Computed values

Crystal  Symmetry  System  Theory  Result  experimental value
monoclinic YCuGa  C2/m, No. 12  -  GGA-PBEsol  calculated E_gap 0.00 eV  -
orthorhombic Ti2NbCo8Al  Fmmm, No. 69  biaxial ε∥ = -1%, (001) plane  r²SCAN  DOS near EF (about ±0.4 eV) 0.858 states/eV per atom; strain energy per atom 2.622 meV per atom; mean in-plane stress (negative in compression) -3.626 GPa  -
tetradymite-type Sb2SeTe2  -  -  vdW-DF3-opt2  volume per atom 30.7 Å³/atom  volume 30.32 Å³/atom (302 K, diffraction)
tetragonal CrPd9Au2  P4/mmm, No. 123  -  PBEsol+DMFT  calculated E_gap 0.00 eV  -